Computed values

At the r²SCAN level, Sr2RuFeO6 [C2/m] (-1% uniaxial strain along [100]) shows a calculated E$_{gap}$ of 0.17 eV.
According to SevenNet-l3i5 (machine-learned potential), tetragonal Sr$_4$Sb$_2$Se [No. 139] has a lowest Γ-point phonon frequency excluding acoustic modes (imaginary reported as negative) of -26.86 cm⁻¹.
At the HSE level, orthorhombic Mg$_2$BeSeTe$_2$ [No. 44] (biaxially strained by -2.4% in the (010) plane) shows a maximum first-shell Te–neighbour separation r$_{max}$ of 2.432 Å and an out-of-plane strain ε$_⊥$ for the (010) orientation of 1.896 %.
At the DFT-LDA level, RhAu8 [I4/mmm] (+3% uniaxial strain along [001]) shows a DOS within ~0.2 eV of E$_F$ of 0.476 states/eV per atom.
According to rev-vdW-DF2, monoclinic Pt$_2$MoSe$_6$ [No. 12] has a DOS within ~0.2 eV of E$_F$ of 0.445 states/eV per atom, a degree of spin polarisation around E$_F$ of 8.01 % and a maximum atom-resolved spin moment of 1.152 μB.
According to GGA-PBEsol, Zr4MoCo [I422] has a reflectance at 589 nm of 63.63 %, an index of refraction n for 589 nm light of 3.292, an Im(ñ) at 589 nm of 4.218, an index of refraction n for 193 nm light of 0.922 and an Im(ñ) at 193 nm of 2.426.
According to r²SCAN, monoclinic Sn$_4$Cu$_3$Au [No. 12] (biaxially strained by -2.4% in the (100) plane) has a maximum first-shell Sn–neighbour separation r$_{max}$ of 2.783 Å and an out-of-plane strain ε$_⊥$ for the (100) orientation of 1.832 %.
At the DFT-LDA level, monoclinic HfTaS2Se2 [#12] (-2.25% biaxial strain in the (100) plane, other dimensions held) shows a calculated E$_{gap}$ of 0.00 eV.
According to r²SCAN, orthorhombic PdMoSi [No. 62] (remark: without LO-TO splitting) has a highest phonon wavenumber at q = 0 (without LO–TO splitting) of 398 cm⁻¹.
According to DFT-LDA, tetragonal CuH$_4$WNTe$_4$ [No. 82] has an electron effective mass m* of 0.58 m_e.
According to HSE, trigonal Pd$_2$TeSe$_6$ [No. 162] (remark: doubtful) has a DOS within ~0.2 eV of E$_F$ of 0.329 states/eV per atom.
According to mTASK, triclinic ReSeTe [No. 2] has an electron effective mass m* of 2.12 m_e.
At the HSE level, Hf4Sb2AsP [P-3m1] shows an atomic volume of 21.0 Å³ per atom.
According to MS-B86bl, tetragonal In$_4$AuPd$_5$ [No. 123] (biaxially strained by +2% in the (100) plane) has a DOS within ~0.2 eV of E$_F$ of 0.345 states/eV per atom.
At the PET-OMat-S (machine-learned potential) level, Ag3AlS4 [Pc] shows a bulk elastic modulus of 57 GPa.
At the PET-MAD-S 1.6 (machine-learned potential) level, rhombohedral SnCdPb$_3$Te$_5$ [No. 160] (ordered R3m structure with 29% unlike-atom pairs) shows an atomic volume of 33.1 Å³ per atom.
According to HSE06+D3(BJ), triclinic C$_4$H$_4$TlI$_3$N$_2$ [No. 2] (+1.5% strain applied along the [010] axis) (remark: doubtful) has a hole effective mass (harmonic mean over directions) of 2.411 m_e.
When PdTiGe (P-62m) at ambient pressure is measured, the volume is 15.52 Å³/atom (293 K, diffraction). According to GGA-PBEsol, orthorhombic PdTiGe [No. 62] (at a pressure of 20 GPa) has an atomic volume of 13.8 Å³ per atom.
At the GGA-PBEsol level, orthorhombic LiK$_2$P [No. 63] shows a lowest Γ-point phonon frequency excluding acoustic modes (imaginary reported as negative) of 75.41 cm⁻¹.
At the r²SCAN level, orthorhombic ScTe$_2$ [No. 71] (+1.5% strain applied along the [010] axis) (remark: doubtful) shows an E$_{strain}$ of 1.891 meV atom⁻¹.
At the r2SCAN0 level, SeO2 [Cc] shows a calculated E$_{gap}$ of 5.56 eV.
Experiment gives Pd3Fe (AuCu3 type, Pm-3m) an ordered moment of 2.73 μB (for Fe, literature value, atomic order possibly incomplete). According to HSEsol, tetragonal Pd$_3$Fe [No. 139] has a DOS within ~0.2 eV of E$_F$ of 0.330 states/eV per atom, a degree of spin polarisation around E$_F$ of -27.60 % and a maximum atom-resolved spin moment of 3.741 μB.
At the r²SCAN level, monoclinic Bi$_6$Y$_5$La [No. 12] (-1.6% strain applied along the [100] axis) shows a maximum first-shell Y–neighbour separation r$_{max}$ of 3.189 Å and a mean transverse normal strain of 0.471 %.
At the HSE level, tetragonal Bi$_3$O$_4$At [No. 123] shows an atomic volume of 19.6 Å³ per atom.
According to r²SCAN, hexagonal CrN$_2$ [No. 194] has an elastic stiffness coefficient c$_{33}$ of 1216 GPa, an elastic stiffness coefficient c$_{44}$ of 252.2 GPa, a ν (Hill average) of 0.218, a v$_L$ (polycrystal) of 10.95 km s⁻¹, a transverse acoustic velocity v$_T$ in polycrystalline form of 6.579 km s⁻¹ and an elastic Debye temperature θ$_D$ of 1089 K.
According to SCAN, tetragonal Rh$_3$Ti$_5$ [No. 123] has a DOS within ~0.2 eV of E$_F$ of 0.681 states/eV per atom.
According to GGA-PBEsol, tetragonal Cu$_2$SrSiS$_4$ [No. 82] has a relative energy E$_{rel}$ (reference: I$\bar{4}$2m ordering) of 121.2 meV atom⁻¹.
According to PET-OMat-S (machine-learned potential), cubic Co$_4$RuW [No. 216] has a lowest Γ-point phonon frequency excluding acoustic modes (imaginary reported as negative) of 67.31 cm⁻¹.
Experimentally, unstrained ZnS (15-layer polytype, R3m) has a volume of 19.85 Å³/atom (diffraction). At the HSE level, 15R-ZnS [R3m] (+1.5% uniaxial strain along [0001]) shows an atomic volume of 20.2 Å³ per atom.
According to EAM (force field), tetragonal CuPd$_2$Co$_2$ [No. 107] has an atomic volume of 12.9 Å³ per atom.
At the PET-MAD-S 1.6 (machine-learned potential) level, cubic Sc$_3$ZrN$_4$ [No. 221] shows an atomic volume of 11.5 Å³ per atom.
According to r²SCAN, rhombohedral Cu$_4$BeS$_5$ [No. 160] (biaxially strained by +0.5% in the (11$\bar{2}$0) plane) has a DOS within ~0.2 eV of E$_F$ of 0.637 states/eV per atom, an E$_{strain}$ of 0.286 meV atom⁻¹ and an average in-plane stress (tensile positive) of 0.699 GPa.